DFT (PBEsol) predicts that ordered Sr₀.₅Ca₀.₅BiO₃ (space group R3, no. 146) has a volume of 15 Å³ per atom. r2SCAN+rVV10 gives the Hf-Ti-Nb-Pd compound HfTiNbPd (space group Cmm2, no. 35) a volume of 17 Å³ per atom. r2SCAN meta-GGA gives In₂Ga₂NAs₃ (space group Cm, no. 8) a volume of 22 Å³ per atom. PET-OMAD-S (machine-learned potential) gives CuRh3 (space group I4/mmm) a volume of 13 Å³ per atom. DFT (PBEsol) gives TiRuAl2 (space group F-43m) (at 4 GPa) a volume of 14 Å³ per atom. DFT (PBEsol) predicts that Eu₄CdSTe₄ (space group R3m, no. 160) has a volume of 30 Å³ per atom. PET-MAD-S 1.6 (machine-learned potential) gives Sc3YAlN5 (space group I4mm) a volume of 12 Å³ per atom. r2SCAN meta-GGA gives the Ni-Zn-Al compound Ni₄Zn₃Al (space group I4/mmm, no. 139) a volume of 12 Å³ per atom. r2SCAN+D3(BJ) predicts that the platinum titanium niobium sulfide PtTiNb₂S₈ (space group P3m1, no. 156) ((0001)-plane biaxial strain: -1.2%) has a volume of 19 Å³ per atom. DFT (PBEsol) gives potassium azide (space group R3̄m, no. 166) a volume of 20 Å³ per atom. In experiments on KN3 (I4/mcm), the volume is 16.62 Å³/atom (diffraction). DFT-LDA predicts that face-centered cubic palladium ((111)-plane biaxial strain: +0.75%) has a volume of 14 Å³ per atom. Experiment gives unstrained Pd (Fm-3m) a volume of 14.71 Å³/atom (diffraction). r2SCAN meta-GGA predicts that the niobium platinum germanide NbPt₂Ge₃ (space group Pm, no. 6) has a volume of 17 Å³ per atom.